1. TaSe2 in P63/mmc, sheet, 2 layers: r2SCAN work function 5.5 eV [measured: TaSe2 (P63/mmc): work function = 5.5 eV (film, 4 layers, in-situ ultraviolet photoemission)]
2. In1 Sb1 in Pmmn, (010) face, 15.2 Å film: optB86b-vdW work function 4.4 eV [measured: In1 Sb1 (F-43m): work function = 4.77 eV (300 K, photoelectric emission)]
3. PdNiGeSi in Pmm2, (110) surface, 9.3 Å film: r2SCAN work function 4.8 eV
4. Ge1 O4 Si1 in P2$_1$/c, (001) face, 7.0 Å film: SevenNet-0+D3(BJ) (machine-learned potential) surface energy 1.8 J/m²
5. InGaNAs in P3m1, (11-20) surface, 5.6 Å film: PBE ionization potential 4.8 eV
6. Cl2 H4 Li1 Na1 O2 in Cmcm: PBE volume 13 Å³ per atom
7. Ag1 Ca1 in R$\bar{3}$m: PBE volume 26 Å³ per atom [measured: Ag1 Ca1 (Cmcm): volume = 27.22 Å³/atom (diffraction)]
8. Al1 Nb1 Ru2 in P4/mmm, (110) face, 8.8 Å film: PBE surface energy 2.2 J/m²
9. F1 Hf1 N1 in Pmn2$_1$, (100) face, 6.6 Å film: HSEsol electron affinity 2.4 eV
10. O4 Rh1 Ta1 in I4$_1$md, (110) face, 4.7 Å film: BLYP ionization potential 7.0 eV
11. NaSn5 in P-421m, In substituting for Na, 1 in 4: PBEsol substitution energy 0.8 eV
12. Ga1 In1 O3 in R32, Mo substitutional on In, 1 in 8: PBEsol net spin moment of the cell 2.926 μB
13. Ta4SeS in P4mm, sheet, 2 layers: PBE+D3(BJ) mean distance to the nearest neighbour 2.650 Å, height between the outermost atoms 16.40 Å, mean spacing of the layers 9.289 Å
14. Cl3 I3 Pb1 Ti1 in P3, nanosheet, 2 layers: LDA (remark: doubtful) electron affinity 5.3 eV
15. Al3 As2 Sb1 in P3m1, (11$\bar{2}$0) face, 8.3 Å film: PET-MAD-S 1.6 (machine-learned potential) surface energy 0.7 J/m²
16. K6Cl5Br in P2/m: PBE (remark: without LO-TO splitting) highest zone-center phonon frequency 175 cm⁻¹